{"compound": "Th2Ga", "space_group": "I4/mcm", "measured": "volume = 27.75 Å³/atom (diffraction)", "method": "r2SCAN+D4", "volume [Å³/atom]": 27.4}
{"compound": "Mg5ZnO6", "space_group": "Cmmm, orthorhombic", "system": "Bi at the Mg position (BiMg) (site 2 of 3), site fraction 1/10", "method": "vdW-DF-cx", "calculated widest gap near the Fermi level [eV]": 2.078, "calculated gap between filled and empty levels [eV]": 0.000}